* NaInSbH (P6₃mc), on the lattice of NaInAsH: DFT-HSE06 average nearest-neighbor distance 2.200 angstrom, average distance from the Sb site to its 3 nearest neighbors 2.722 angstrom
* CrHfCN (P21/c): GAM total magnetic moment per atom 0.67 μB/atom
* silver indium fluoride AgIn₂F₇ (R3̄m), -1.5% uniaxial strain along [0001]: DFT-HSE06 calculated E_gap 2.76 eV
* niobium sulfide NbS₂ (P6₃/mmc), -1% uniaxial strain along [11-20]: HSE06+D3(BJ) average volume per atom 17.5 Å³/atom
* intermetallic AgCuAl₃ (Imm2): PET-OMat-S (machine-learned potential) softest optical mode frequency at q = 0 (negative if unstable) 75.50 1/cm
* ZnTe (P6422), -3% biaxial strain in the (10-10) plane: DFT-r2SCAN average volume per atom 24.9 Å³/atom [lab value: unstrained ZnTe (F-43m): volume = 28.22 Å³/atom (diffraction)]
* Zr₂Cr₂CN₃ (Imm2), spins alternating (001) planes: DFT-PBEsol D_calc 6.826 g/cc, average nearest-neighbor distance 2.012 angstrom
* intermetallic MgYIr₄ (F4̄3m): DFT-HSE06 DOS near EF (about ±0.2 eV) 0.697 states/eV per atom
* SiTa (I4̄m2): DFT-r2SCAN calculated E_gap 0.00 eV
* CuGePS (R3m): SCAN (remark: doubtful: the gap is so narrow that the bands may be crossed or inverted) calculated E_gap 0.02 eV
* intermetallic NaBeBi (P4/nmm): TASK mh* (harmonic average over directions) 0.215 m_e
* B₇N₂P₅ (I4̄m2): LAK average volume per atom 10.1 Å³/atom